Computed values

Within PBEsol, CsLuTe2 [R-3m] is found to have a bulk modulus B of 31 GPa. Cr3Si-type Ti<sub>3</sub>Pt was studied in r²SCAN, where its D(E) averaged from about 0.2 eV below to about 0.2 eV above E<sub>F</sub> equals 1.193 states/eV per atom. Within r²SCAN, cubic Cd<sub>3</sub>Te<sub>2</sub>Cl<sub>2</sub> [I2<sub>1</sub>3, No. 199] is found to have a min. optical phonon freq. at Γ (imag. as negative) of 23.48 cm^-1, an average ε<sub>∞</sub> of 5.593, a static refractive index n(0) averaged over directions of 2.365 and an optical birefringence (extraordinary minus ordinary) of 0.000. Within HSE06, tetragonal CaFe<sub>2</sub>Al<sub>3</sub> [P4/mmm, No. 123] (keeping the CaRu<sub>2</sub>Al<sub>3</sub> lattice) is found to have a D(E) averaged from about 0.2 eV below to about 0.2 eV above E<sub>F</sub> of 0.241 states/eV per atom, a degree of spin polarisation around E<sub>F</sub> of -9.28 % and a max. atomic spin moment m<sub>s</sub> of 2.763 Bohr magnetons. Within r²SCAN+SOC, tetragonal YPdZnGe<sub>2</sub> [I-4m2, No. 119] is found to have an average volume per atom of 18 Å³ per atom. orthorhombic ordered Ti<sub>0.25</sub>Zr<sub>0.75</sub>N [Pmmm, No. 47] was studied in HSE06 (remark: doubtful: it includes the strain energy of another functional's geometry), where its formation energy per atom equals -1.8 eV/atom. Within r²SCAN, hexagonal ordered Cu<sub>3</sub>In<sub>0.5</sub>Ga<sub>0.5</sub> [P-6m2, No. 187] is found to have a D(E) averaged from about 0.2 eV below to about 0.2 eV above E<sub>F</sub> of 0.298 states/eV per atom. rhombohedral Hf<sub>3</sub>Al<sub>5</sub>B [R32, No. 155] was studied in RPA@r²SCAN (remark: doubtful: the cell and its end members may not have kept one structure), where its E<sub>mix</sub> (ref. HfB<sub>2</sub> and HfAl<sub>2</sub>, both P6/mmm) equals 261.4 meV atom⁻¹. trigonal TiSnTe<sub>4</sub> [P3m1, No. 156] (+0.75% isotropic strain within the (0001) plane) was studied in rVV10, where its D(E) averaged from about 0.2 eV below to about 0.2 eV above E<sub>F</sub> equals 0.676 states/eV per atom, its E<sub>strained</sub> − E<sub>unstrained</sub> equals 0.642 meV atom⁻¹ and its half-trace of the in-plane stress tensor (compression negative) equals 0.421 GPa. monoclinic InSbTeSSe [Pm, No. 6] was studied in PBEsol+D3(BJ) (remark: doubtful: it includes the strain energy of another functional's geometry), where its formation energy per atom equals -0.1 eV/atom. trigonal Pt<sub>5</sub>S<sub>3</sub>Se<sub>5</sub>Te<sub>2</sub> [P3m1, No. 156] (-3% isotropic strain within the (0001) plane) was studied in HSE06+D3(BJ) (remark: doubtful: it relaxed to a cell whose proportions differ from the given one's by over 8%), where its D(E) averaged from about 0.4 eV below to about 0.4 eV above E<sub>F</sub> equals 0.156 states/eV per atom, its E<sub>strained</sub> − E<sub>unstrained</sub> equals 20.23 meV atom⁻¹ and its half-trace of the in-plane stress tensor (compression negative) equals -5.804 GPa. Within RPA@r²SCAN, tetragonal Ag<sub>2</sub>AlBO<sub>4</sub> [I-4, No. 82] is found to have a formation energy per atom of -1.9 eV/atom. trigonal Ge<sub>6</sub>S<sub>5</sub>Se [P-3m1, No. 164] was studied in PBEsol, where its formation energy per atom equals -0.3 eV/atom. hexagonal TaS [P-6m2, No. 187] was studied in PBEsol, where its elastic stiffness constant C<sub>13</sub> equals 165.6 GPa, its elastic stiffness constant C<sub>33</sub> equals 381.8 GPa, its elastic stiffness constant C<sub>44</sub> equals 124.4 GPa, its Poisson's ratio (Hill) equals 0.297, its polycrystalline P-wave velocity equals 5.465 km s⁻¹ and its speed of sound (shear waves, polycrystal) equals 2.935 km s⁻¹. wolframite-type NiMoO4 [P2/c] (-2% biaxial strain in the (001) plane) was studied in PBEsol+U (remark: not the ground state), where its max. atomic spin moment m<sub>s</sub> equals 1.678 Bohr magnetons. Measurements on unstrained NiMoO4 (C2/m) find an ordered moment of 1.62 μB (for Ni, 1.5 K, neutron powder diffraction). Within r²SCAN, tetragonal Sr<sub>2</sub>MgBN<sub>3</sub> [P4/mmm, No. 123] is found to have an average volume per atom of 16 Å³ per atom. tetragonal LuNiSiN [P4/nmm, No. 129] was studied in SevenNet-l3i5 (machine-learned potential), where its formation energy per atom equals -1.0 eV/atom. Within PBEsol, Rb4HCl2Br [P2/m] (-1% uniaxial strain along [100]) is found to have an average volume per atom of 35 Å³ per atom. tetragonal BeHg<sub>4</sub>Se<sub>5</sub> [I-4, No. 82] (-1% isotropic strain within the (001) plane) was studied in vdW-DF2 (remark: without LO-TO splitting), where its top zone-centre optical mode equals 373 cm^-1. Within PBEsol, orthorhombic SO<sub>3</sub> [Pnna, No. 52] is found to have a min. optical phonon freq. at Γ (imag. as negative) of 129.5 cm^-1, a lattice thermal conductivity at room temperature, averaged over x, y and z of 12.37 W/m-K and an average lattice thermal conductivity of the isotopically pure crystal at room temperature of 12.38 W/m-K. Within PBEsol, tetragonal ordered MgS<sub>0.5</sub>Se<sub>0.5</sub> [P-4m2, No. 115] is found to have a min. optical phonon freq. at Γ (imag. as negative) of 96.49 cm^-1, a lattice thermal conductivity at room temperature, averaged over x, y and z of 15.07 W/m-K, a lattice thermal conductivity κ<sub>⊥</sub> (normal to c) at room temperature of 16.26 W/m-K, a c-axis phonon thermal conductivity κ<sub>ph</sub> at room temperature of 12.69 W/m-K and an average lattice thermal conductivity of the isotopically pure crystal at room temperature of 15.96 W/m-K. Within N12, tetragonal Cs<sub>2</sub>Mg<sub>2</sub>AsSb [P4mm, No. 99] is found to have a bulk modulus B of 14 GPa. Within PBEsol, orthorhombic ScAgGa [Imm2, No. 44] is found to have a polycrystalline P-wave velocity of 4.833 km s⁻¹, a speed of sound (shear waves, polycrystal) of 2.658 km s⁻¹ and a θ<sub>D</sub>^el of 336.7 K. YCoAl2 [Cmcm] was studied in PBEsol, where its min. optical phonon freq. at Γ (imag. as negative) equals 119.9 cm^-1.